DFT results

VRhIrPt [Pmmm] by r2SCAN => average volume per atom 14.0 A^3/atom
potassium indium plutonium iodide KIn2PuI6 [R3] by r²SCAN+rVV10 => average volume per atom 45.4 A^3/atom
intermetallic Sc2FeIn [P4/mmm] by r2SCAN => average volume per atom 19.4 A^3/atom
Sr2MnS2F2 [P-4m2] by r2SCAN => average volume per atom 19.5 A^3/atom
intermetallic BaBi3 [C2/m] by r²SCAN+rVV10 => average volume per atom 37.2 A^3/atom
Rb3Tl3ZnF8 [R-3m] by r2SCAN => average volume per atom 21.6 A^3/atom
La8Sn2Ge [C2/m] by r2SCAN => average volume per atom 32.4 A^3/atom
calcium silicide CaSi2 [P63mc] by r2SCAN => average volume per atom 22.0 A^3/atom [experimental value: CaSi2 (P-3m1): volume = 22.25 Å³/atom (diffraction)]
RbGa(SeO4)2 [C2/m] by r2SCAN => average volume per atom 15.3 A^3/atom
intermetallic NbNi4In [Cmcm] by r2SCAN => average volume per atom 13.6 A^3/atom
Zr2Co [C2/m] by r2SCAN => average volume per atom 18.7 A^3/atom [experimental value: Zr2Co (I4/mcm): volume = 18.62 Å³/atom (diffraction)]
ordered Ba0.5Ca0.5Br2 [P2/c] by r²SCAN+rVV10 => average volume per atom 34.7 A^3/atom
Hf4BN2 [Cmcm] by r2SCAN => average volume per atom 13.6 A^3/atom
intermetallic Ti2FeRu [P4/mmm] by r2SCAN => average volume per atom 13.7 A^3/atom
orthorhombic K2SO4 by r2SCAN => average volume per atom 15.3 A^3/atom [experimental value: volume = 15.50 Å³/atom (diffraction)]
Cs2Pr2PaSe6 [C2/m] by r²SCAN+rVV10 => average volume per atom 37.0 A^3/atom
magnesium manganese sulfide Mg3MnS4 [P-43m] by r2SCAN => average volume per atom 22.5 A^3/atom
intermetallic Y4Ni3Al [Pmm2] by r2SCAN => average volume per atom 21.2 A^3/atom
intermetallic TaV2WMo5 [Cmc21] by r2SCAN => average volume per atom 15.3 A^3/atom
intermetallic BaPdPtSn2 [P4/nmm] by r2SCAN => average volume per atom 24.3 A^3/atom
C4H6AgN3 [Pna21] by r²SCAN+rVV10 => average volume per atom 9.5 A^3/atom [experimental value: volume = 9.96 Å³/atom (143 K, diffraction)]
niobium manganese arsenide NbMnAs [Pnma] by r2SCAN => average volume per atom 15.0 A^3/atom
lanthanum aluminum germanide La2AlGe6 [C2/m] by r2SCAN => average volume per atom 22.0 A^3/atom
intermetallic Ba2SrPt2 [P4/mbm] by r2SCAN => average volume per atom 31.9 A^3/atom
intermetallic TiRh2Pd [P4/mmm] by r2SCAN => average volume per atom 14.2 A^3/atom
intermetallic Y3Rh2Sn7 [Cmmm] by r2SCAN => average volume per atom 24.1 A^3/atom
intermetallic Fe2RhGa [F-43m] by r2SCAN => average volume per atom 12.8 A^3/atom
intermetallic Ba4Pd3In [Pmm2] by r2SCAN => average volume per atom 33.5 A^3/atom
cesium sodium arsenide CsNaAs3 [Fmmm] by r²SCAN+rVV10 => average volume per atom 31.3 A^3/atom
nickel oxide NiO2 [P63/mmc] by r²SCAN+U+rVV10 => average volume per atom 10.6 A^3/atom
intermetallic CaPtAl [Pnma] by r2SCAN => average volume per atom 19.9 A^3/atom [experimental value: volume = 19.82 Å³/atom (293 K, diffraction)]
SrAg(HF2)F4 [P-1] by r2SCAN => average volume per atom 13.3 A^3/atom